First-principles data

Within HSE06+D3(BJ), ordered AlTe$_{0.25}$S$_{0.75}$ (#8) is found to have an E$_{form}$ of -0.83 eV/atom.

Within rVV10, HfV$_{2}$S$_{4}$Se$_{2}$ (#164) is found to have a K$_{0}$ of 40 GPa.

Nb$_{8}$Ag$_{3}$Pd (#12) was studied in GGA-PBEsol, where its volume equals 16.9 Å³/atom.

CaPt$_{2}$B$_{2}$C (#139) was studied in PET-OMat-S (machine-learned potential), where its volume equals 13.1 Å³/atom.

Within rVV10, Nb2TiSnS8 (P-1) is found to have a volume of 21.4 Å³/atom.

Within PET-OMat-S (machine-learned potential), zincblende gallium mononitride (uniaxial strain ∥ [111]: +3%) is found to have a volume of 12.0 Å³/atom. Experimentally, unstrained GaN (P63mc) has a volume of 11.52 Å³/atom (diffraction).

Within r2SCAN+SOC, ZrTiZn2Cu2In2 (P-4m2) is found to have a DOS within ~0.2 eV of E$_{F}$ of 0.460 states/eV per atom.

Within DFT-LDA, Cu$_{4}$Sn (#87) (+1.6% biaxial strain in (001), no Poisson relaxation) is found to have a DOS within ~0.2 eV of E$_{F}$ of 0.270 states/eV per atom.

SnGe4C (Imm2) (at 3 GPa) was studied in r²SCAN, where its wavenumber of the lowest-lying optical phonon at the Brillouin zone centre (negative if imaginary) equals 55.49 cm^-1.

Within GFN1-xTB (tight binding), Si$_{2}$CGe (#42) (uniaxial strain ∥ [001]: -1.6%) is found to have a wavenumber of the lowest-lying optical phonon at the Brillouin zone centre (negative if imaginary) of 132.3 cm^-1.

LaCuS2 (P3m1) (at 1 GPa) was studied in r2SCANh, where its theoretical direct band gap equals 2.844 eV.

Ir2CuNi (I-4m2) was studied in HSE, where its DOS within ~0.2 eV of E$_{F}$ equals 0.644 states/eV per atom and its ⟨v$_{F}$⟩ equals 4.217 10⁵ m/s.

LiBaP (P63/mmc) was studied in GGA-PBEsol, where its wavenumber of the lowest-lying optical phonon at the Brillouin zone centre (negative if imaginary) equals 61.95 cm^-1, its average lattice thermal conductivity at 300 K equals 2.840 W/m·K, its lattice thermal conductivity perpendicular to the c axis at 300 K equals 3.036 W/m·K, its c-axis component of the lattice thermal conductivity tensor at 300 K equals 2.449 W/m·K and its direction-averaged lattice contribution to the thermal conductivity at 300 K with every element isotopically pure equals 2.859 W/m·K.

Within r²SCAN, LaGa2Al4 (Cmmm) is found to have a DOS within ~0.2 eV of E$_{F}$ of 0.496 states/eV per atom.

Cs2PuCl6 (P-3m1) was studied in PBEsol+U, where its largest on-site spin moment equals 4.010 μB.

Within PET-OMAD-S (machine-learned potential), ordered GeS$_{0.2}$Se$_{0.2}$Te$_{0.6}$ (#8) ((001) plane strained biaxially by +1%) (remark: without LO-TO splitting) is found to have a highest phonon wavenumber at q = 0 (without LO–TO splitting) of 233 cm^-1.

BaCaN12 (Pm) was studied in vdW-DF (remark: doubtful), where its hole effective mass m$_{h}$* harmonically averaged over directions equals 6.438 m_e.

ordered Sc$_{0.5}$In$_{0.5}$N (#65) was studied in optB88-vdW, where its theoretical direct band gap equals 1.331 eV.

Cs$_{2}$AuSb (#63) was studied in rMS-RPBEl, where its hole effective mass m$_{h}$* harmonically averaged over directions equals 1.277 m_e.

Within r²SCAN, ScCoPdIn (#216) is found to have a volume of 16.5 Å³/atom.

BeHg$_{3}$S$_{4}$ (#121) was studied in HSE (remark: without LO-TO splitting), where its highest phonon wavenumber at q = 0 (without LO–TO splitting) equals 494 cm^-1.

ordered K$_{0.5}$Rb$_{0.5}$BrF (#107) was studied in SevenNet-0 (machine-learned potential), where its volume equals 27.2 Å³/atom.

Within HSE, lanthanum orthotantalate (#88) (+3.6% biaxial strain in (001), no Poisson relaxation) is found to have a theoretical band gap of 6.30 eV.

Sn$_{2}$SiS$_{2}$Se$_{4}$ (#156) (at the lattice parameters of Sn$_{2}$GeS$_{2}$Se$_{4}$) was studied in r2SCAN+D3(BJ), where its wavenumber of the lowest-lying optical phonon at the Brillouin zone centre (negative if imaginary) equals 18.86 cm^-1.

Within DFT-LDA, ScMgLa2 (Pmm2) is found to have an E$_{form}$ of 0.04 eV/atom.

Within DFT-LDA, RbAsCl3F (P1) is found to have a relative permittivity ε$_{r}$ (electronic contribution, averaged over directions) of 2.795 and a direction-averaged n(0) of 1.672.

Ni$_{7}$Al (#139) (+1.5% biaxial strain in (100), no Poisson relaxation) was studied in GGA-PBEsol, where its wavenumber of the lowest-lying optical phonon at the Brillouin zone centre (negative if imaginary) equals 143.4 cm^-1.

Within r²SCAN, NbTiGe (I4/mmm) is found to have a phonon-limited basal-plane resistivity at 300 K of 19.86 μΩ cm, a c-axis electron-phonon resistivity at 300 K of 56.53 μΩ cm, a λ of 0.317 and an electron mean free path at 300 K of 6.109 nm.

Within MACE-MPA-0 (machine-learned potential), KSbS (#11) is found to have a K$_{0}$ of 15 GPa.

YZrSb2 (R-3m) was studied in GGA-PBEsol, where its second-order elastic constant C$_{13}$ equals 67.95 GPa, its second-order elastic constant C$_{33}$ equals 111.8 GPa, its second-order elastic constant C$_{44}$ equals 70.07 GPa, its Poisson's ratio (Hill) equals 0.285, its aggregate compressional wave velocity V$_{P}$ equals 4.505 km s⁻¹ and its S-wave velocity of the polycrystalline material equals 2.469 km s⁻¹.

Within DFT-LDA, Cs$_{2}$MgI$_{3}$Br (#71) (remark: doubtful: it includes the strain energy of another functional's geometry) is found to have a mixing enthalpy with respect to I4/mmm Cs$_{2}$MgBr$_{4}$ and I4/mmm Cs$_{2}$MgI$_{4}$ of -7.992 meV/atom.

Within r²SCAN, Rb$_{6}$OTe$_{2}$ (#225) (at the lattice parameters of Cs$_{6}$OTe$_{2}$) is found to have a theoretical band gap of 1.57 eV.